Simulation summary

* monoclinic AuSeBr (space group P2_1/m, monoclinic): HSE06+D3 computed direct band gap 1.24 eV, theoretical density 8.13 g/cm^3, E_compound − E_competing phases 49 meV/atom
* rhombohedral KSiB3 (space group R-3m, rhombohedral): hybrid DFT (HSE06) computed direct band gap 3.26 eV
* SnTa2O6 (space group C2/c): DFT (r2SCAN) computed direct band gap 2.46 eV
* fergusonite YNbO4: DFT (r2SCAN) computed direct band gap 4.31 eV; vs experimental value: band gap 4.55 eV (monoclinic fergusonite, powder, UV-vis diffuse reflectance)
* CoCr2Se4 (space group C2/m): r²SCAN+rVV10 computed direct band gap 0.58 eV
* hexagonal calcium tin germanide Ca6Sn2Ge (space group P-62m, hexagonal): hybrid DFT (HSE06) computed direct band gap 0.34 eV
* monoclinic Ba(OH)2·H2O (space group Pm, monoclinic): hybrid DFT (HSE06) computed direct band gap 6.81 eV
* P4S10 (space group R-3): r²SCAN+D4 computed direct band gap 2.89 eV
* monoclinic Cs2BeSiS4 (space group C2, monoclinic): DFT (PBE) computed direct band gap 3.39 eV
* trigonal Th2P2Te (space group P-3m1, trigonal): hybrid DFT (HSE06) computed direct band gap 1.36 eV
* RhTe6I3 (space group R-3c): hybrid DFT (HSE06) computed direct band gap 1.47 eV
* PdSe6Cl2 (space group P21/c): hybrid DFT (HSE06) computed direct band gap 1.93 eV
* indium antimonide InSb: hybrid DFT (HSE06) computed direct band gap 0.37 eV; vs experimental value: band gap 0.18 eV (zincblende, 298 K)
* Li2AuF5 (space group P21/c): DFT (r2SCAN) computed direct band gap 2.74 eV
* trigonal zinc molybdenum oxide ZnMoO4 (space group P3_121, trigonal): hybrid DFT (HSE06) computed direct band gap 5.63 eV; vs experimental value: ZnMoO4 (wolframite, P2/c): band gap 3.22 eV
* Ca2RuH6 (space group Fm-3m): hybrid DFT (HSE06) computed direct band gap 3.91 eV
* Ruddlesden–Popper K2NiF4: hybrid DFT (HSE06) computed direct band gap 6.40 eV
* LiBaBr2Cl (space group Cmcm): hybrid DFT (HSE06) computed direct band gap 5.51 eV
* orthorhombic lithium molybdenum oxide LiMoO2 (space group Pmmn, orthorhombic): r²SCAN+U computed direct band gap 3.33 eV
* monoclinic Y2Cu2TeSe3 (space group Cm, monoclinic): hybrid DFT (HSE06) computed direct band gap 1.81 eV, theoretical density 5.58 g/cm^3
* orthorhombic GeH3Cl (space group Cmc2_1, orthorhombic): hybrid DFT (HSE06) computed direct band gap 6.04 eV
* ferruccite (NaBF4) (space group Cmcm, orthorhombic): PBE0 computed direct band gap 11.26 eV, theoretical density 2.47 g/cm^3, E_compound − E_competing phases -192 meV/atom; vs experimental value: density 2.47 g/cm³ (orthorhombic)
* rhombohedral Na3AsS3 (space group R3c, rhombohedral): hybrid DFT (HSE06) computed direct band gap 3.22 eV
* triclinic Ag3Au3Sb2S6 (space group P1, triclinic): hybrid DFT (HSE06) computed direct band gap 2.05 eV